{"compound": "InTe", "space_group": "Fm-3m", "system": "(001) surface, 15.7 Å film", "method": "DFT-PBE", "E_vac − EF [eV]": 4.51}
{"compound": "tetragonal tungsten germanide (WGe2)", "space_group": "I4/mmm, No. 139", "method": "DFT-PBE", "lattice parameter a [angstrom]": 3.342, "c-axis length [angstrom]": 8.288, "crystal density [g/cc]": 11.81, "avg. NN distance rNN [angstrom]": 2.702, "minimum nearest-neighbour distance [angstrom]": 2.694, "lab value": "a = 3.32, c = 8.192 Å (β, C11b MoSi2-type, high-pressure synthesised phase), density 12.1 g/cm³ (MoSi2 type, X-ray density, Ge-rich limit of homogeneity range, X-ray powder diffraction)"}
{"compound": "trigonal tin germanide (SnGe2)", "space_group": "P3m1, No. 156", "method": "LDA+SOC", "DOS near EF (about ±0.4 eV) [states/eV per atom]": 0.093}
{"compound": "trigonal CuSi2P3(11-20) surface", "space_group": "P3m1, No. 156", "system": "5.6 Å film", "method": "PET-MAD-S 1.6 (machine-learned potential)", "surface formation energy [J m-2]": 0.58}
{"compound": "monoclinic Fe2Co4Ni intermetallic", "space_group": "C2/m, No. 12", "system": "(1 0 0) slab, 9.9 Å film", "method": "DFT-PBEsol", "magnetic moment [μB/atom]": 1.79}
{"compound": "monoclinic rhodium cadmium lead germanide (Rh2CdPbGe2)", "space_group": "Cm, No. 8", "method": "DFT-PBE", "volume [Å³ per atom]": 18.7}
{"compound": "orthorhombic VNbAsP", "space_group": "Imm2, No. 44", "method": "DFT-PBE", "volume [Å³ per atom]": 15.7}
{"compound": "orthorhombic Zr2CSi", "space_group": "Pmc21, No. 26", "system": "V(Si)^0 center, 32-atom cell, from the pure elements", "method": "DFT-r2SCAN", "remark": "doubtful: it includes the strain energy of another functional's geometry", "energy of formation [eV]": 1.03}
{"compound": "β-H2NiO2", "method": "r2SCAN+rVV10", "directionally averaged hole effective mass (harmonic mean) [m₀]": 1.282, "largest single-site spin moment (m_max) [μ_B]": 1.689, "lab value": "ordered moment 2 μB (beta, brucite type, powder, for Ni, neutron diffraction)"}
{"compound": "rhombohedral MoSTe", "space_group": "R3m, No. 160", "method": "r2SCAN+rVV10", "formation energy per atom [eV atom⁻¹]": -0.62}
{"compound": "CdZnS2", "space_group": "P3m1", "method": "PET-OMAD-S (machine-learned potential)", "formation energy per atom [eV atom⁻¹]": -0.70}
{"compound": "hexagonal lanthanum chromium germanide (LaCrGe3)", "space_group": "P63/mmc, No. 194", "method": "DFT (LDA)", "DOS near EF (about ±0.4 eV) [states/eV per atom]": 0.457, "spin polarization near EF [%]": -3.40, "largest single-site spin moment (m_max) [μ_B]": 1.236, "lab value": "ordered moment 1.25 μB (hexagonal BaNiO3-type, for Cr)"}
{"compound": "trigonal TiSiC2", "space_group": "P3m1, No. 156", "method": "PW91", "remark": "doubtful: it includes the strain energy of another functional's geometry", "formation energy per atom [eV atom⁻¹]": -0.19}
{"compound": "C40 NbSi2(0001) surface", "space_group": "P6222, No. 180", "system": "10.9 Å film", "method": "DFT-PBEsol", "DOS near EF (about ±0.2 eV) [states/eV per atom]": 0.771}
{"compound": "cubic cobalt phosphide (CoP3)", "space_group": "Im-3, No. 204", "system": "Ru(Co) center, 1 in 8", "method": "revPBE", "remark": "doubtful: it includes the strain energy of another functional's geometry", "substitution energy [eV]": 0.43}
{"compound": "rhombohedral RuCu intermetallic", "space_group": "R-3m, No. 166", "system": "(10-10) slab, 6.0 Å film", "method": "DFT-PBE", "remark": "doubtful: it includes the strain energy of another functional's geometry", "surface formation energy [J m-2]": 2.14}